Hg2Ga (P-62m) was studied in PBEsol, where its formation energy equals 0.03 eV/atom.

HgF2 (P42/mnm) was studied in PET-OMat-S+D3(BJ) (machine-learned potential), where its lowest optical phonon at the zone centre (negative if imaginary) equals 31.82 cm⁻¹.

A sheet of TiSnSe4 (+1% biaxial strain in its plane) was studied in rSCAN, where its work function equals 5.98 eV.

10H-ZnS (P63mc) (P63mc before relaxation) was studied in revTPSS (remark: doubtful: it includes the strain energy of another functional's geometry), where its formation energy equals -0.73 eV/atom. In the lab, ZnS (β, F-43m) shows a formation enthalpy of -203 kJ/mol, or -1.05 eV/atom.

K3NbO8 (I-42m) was studied in PBE, where its lattice constant a equals 6.899 Å, its lattice constant c equals 8.067 Å, its density equals 2.925 g/cm³ and its mean distance to the nearest neighbour equals 1.859 Å. In the lab, it shows a = 6.803 Å (powder X-ray diffraction).

Within PBE, Al3AsSb2 (Imm2) is found to have a volume of 27.8 Å³/atom.

Within PBE, Zn2Sn3O8 (C2/m) is found to have a computed smallest direct gap of 1.498 eV.

MgSiAs2 (Pna21) (with the lattice vectors of MgSiP2) was studied in PBEsol, where its hole mass (harmonic mean over directions) equals 0.351 m_e.

A sheet of GeSSe (-2.4% uniaxial strain in its plane, at right angles to a shortest lattice vector) was studied in PBE (remark: without LO-TO splitting), where its highest zone-center phonon frequency equals 358 cm-1.

Mg2Pb (Fm-3m) was studied in PBE+D3, where its lowest optical phonon at the zone centre (negative if imaginary) equals 171.4 cm⁻¹.

YSc2InN4 (I4/mmm) (+4.5% shear strain between [110] and [001]) was studied in r²SCAN+rVV10, where its energy relative to the unstrained cell equals 10.83 meV/atom and its shear stress equals 6.125 GPa.

BaSrRu2O6 (Amm2) was studied in PBE, where its formation energy equals -1.69 eV/atom.